Formula & Space group & Method & Remark & ΔE$_{f}$ [eV atom⁻¹] & lab value \\
\hline
Cd3SSeTe & Imm2 & PBEsol & - & -0.50 & - \\
Ca$_{2}$LaGeP & P4mm, #99 & r2SCAN & - & -0.62 & - \\
AlScSi$_{2}$O$_{7}$ & C2, #5 & MACE-MPA-0 (machine-learned potential) & - & -3.16 & - \\
Co$_{6}$AgNi & P$\bar{6}$m2, #187 & r2SCAN & - & 0.16 & - \\
SrAl$_{2}$HfO$_{6}$ & Imm2, #44 & MACE-MPA-0+D3(BJ) (machine-learned potential) & - & -3.31 & - \\
InBAsSb & Pmm2, #25 & PBEsol & doubtful: it includes the strain energy of another functional's geometry & 0.31 & - \\
TaNbV2O10 & Pm & PBE & doubtful: it includes the strain energy of another functional's geometry & -2.39 & - \\
Sb2Se3 & Pnma & PET-MAD-S 1.6+D3(BJ) (machine-learned potential) & - & -0.29 & formation enthalpy -127.7 kJ/mol, or -0.2647 eV/atom (298 K) \\
Pb$_{2}$CuHgO$_{4}$ & P4/mmm, #123 & PBE & - & -0.70 & - \\
GePb$_{4}$C$_{5}$ & R3m, #160 & SCAN & doubtful: it includes the strain energy of another functional's geometry & 1.13 & - \\
α-germanium telluride & - & MACE-MPA-0 (machine-learned potential) & doubtful: it includes the strain energy of another functional's geometry & -0.11 & formation enthalpy -49.6 kJ/mol (at 298 K) \\
HfZrTiN3 & P3m1 & LAK & doubtful: it includes the strain energy of another functional's geometry & -1.79 & - \\
TaW$_{3}$Ge$_{2}$Si$_{6}$ & Cm, #8 & PET-MAD-S 1.6 (machine-learned potential) & - & -0.20 & - \\
CSi$_{3}$ & R3, #146 & PBE & - & 0.22 & - \\
platinum silicide & Fm$\bar{3}$m, #225 & PBE & - & -0.32 & PtSi (Pnma): formation enthalpy -120 kJ/mol (298.15 K) \\
NbRu$_{3}$O$_{8}$ & R$\bar{3}$, #148 & PBEsol & doubtful: it includes the strain energy of another functional's geometry & -1.41 & - \\
Tm$_{2}$FeGa$_{6}$Bi$_{2}$ & P4/mmm, #123 & PBE & - & -0.32 & - \\
TiNbO$_{4}$ & R$\bar{3}$m, #166 & SevenNet-0 (machine-learned potential) & - & -2.62 & - \\
cubic perovskite barium titanate & - & PBEsol & - & -3.22 & BaTiO3 (P4mm): formation enthalpy -1659.8 kJ/mol (298 K) \\
Sr$_{2}$ZrRuO$_{6}$ & I4/m, #87 & PBE & - & -2.54 & - \\
Li$_{4}$YVO$_{6}$ & C2, #5 & PBE & - & -2.44 & - \\
NbHfO4 & Cmmm & MACE-MPA-0 (machine-learned potential) & - & -3.10 & - \\
MoSBr & F$\bar{4}$3m, #216 & SevenNet-l3i5 (machine-learned potential) & - & -0.83 & - \\
L12 PtFe$_{3}$ & Pm$\bar{3}$m, #221 & PBEsol & - & -0.04 & - \\
GeBi2In2S7 & P-3m1 & rev-vdW-DF2 & doubtful: the reference from which the result counts may be unsound & -0.51 & - \\
Na$_{2}$AuAgZn$_{2}$ & P$\bar{6}$m2, #187 & PBE & - & -0.12 & - \\
ordered Nb$_{0.5}$Ta$_{0.5}$N & P$\bar{6}$m2, #187 & WC & doubtful: it includes the strain energy of another functional's geometry & -1.34 & - \\
VNbO$_{4}$ & P$\bar{4}$m2, #115 & PBEsol & - & -2.47 & - \\
Fe$_{2}$Co$_{4}$InSi & R$\bar{3}$m, #166 & PBE & - & -0.15 & - \\
Ta$_{5}$NbV$_{2}$C$_{8}$ & P2/m, #10 & PET-MAD-S 1.6 (machine-learned potential) & - & -0.68 & - \\
NbWAl$_{10}$ & P312, #149 & rVV10 & doubtful: it includes the strain energy of another functional's geometry & -0.19 & - \\
YLiOS & P3m1, #156 & MACE-MPA-0 (machine-learned potential) & - & -2.34 & - \\